Q: What does PET-OMAD-S (machine-learned potential) give for LaZnGe (space group P4/nmm)?
A: The volume is 22.7 Å^3/atom.

Task: estimate the r2SCAN result for CoPt3Si8 (space group Pm-3m).
Answer: volume 15.0 Å^3/atom

Q: What does optB88-vdW give for YAgIn$_5$ (space group P4/mmm)?
A: The volume is 25.2 Å^3/atom.

Task: estimate the SevenNet-0 (machine-learned potential) result for MnPtNi$_2$ (space group P4/mmm).
Answer: volume 12.5 Å^3/atom

Q: What does BEEF-vdW give for AgSnGaF6 (space group P3) (-3% biaxial strain in the (0001) plane)?
A: The volume is 15.3 Å^3/atom.

As measured, unstrained PtMn (P4/mmm) has a volume of 14.66 Å³/atom (diffraction).
Q: What does PET-OMat-S (machine-learned potential) give for PtMn (space group P4/mmm) (+0.75% biaxial strain in the (110) plane)?
A: The volume is 15.1 Å^3/atom.

Task: estimate the MACE-MPA-0 (machine-learned potential) result for Al5N3As2 (space group Cm) (remark: doubtful: it relaxed to a cell whose proportions differ from the given one's by over 8%).
Answer: volume 14.7 Å^3/atom

Task: estimate the MACE-MPA-0 (machine-learned potential) result for Cd$_2$SnSiAs$_4$ (space group I$\bar{4}$2m) ([100] axis strained uniaxially by +1.2%).
Answer: volume 27.2 Å^3/atom

In the lab, MoTe2 (P63/mmc) shows a volume of 24.96 Å³/atom (diffraction).
Q: What does PBEsol give for MoTe2 (space group Pnnm)?
A: The volume is 23.1 Å^3/atom.

Q: What does PET-OMAD-S (machine-learned potential) give for GaAlAsSb (space group P3m1) (at 8 GPa)?
A: The volume is 22.9 Å^3/atom.

Q: What does BLYP+D4 give for AuGaTe$_2$ (space group I$\bar{4}$2d)?
A: The volume is 30.3 Å^3/atom.

Q: What does r2SCAN give for InGaAl2P4 (space group Amm2)?
A: The volume is 21.6 Å^3/atom.

Task: estimate the r2SCAN result for BaCaMo$_4$O$_8$ (space group Amm2) ([001] axis strained uniaxially by +1.2%).
Answer: volume 11.9 Å^3/atom

Task: estimate the HSE06 result for Li$_2$CuBiS$_4$ (space group I$\bar{4}$2m).
Answer: volume 21.5 Å^3/atom

Task: estimate the LDA result for TlInH2S2 (space group P-1).
Answer: volume 20.8 Å^3/atom

Q: What does AM05 give for Ta$_2$V$_3$Cr (space group R$\bar{3}$m)?
A: The volume is 14.4 Å^3/atom.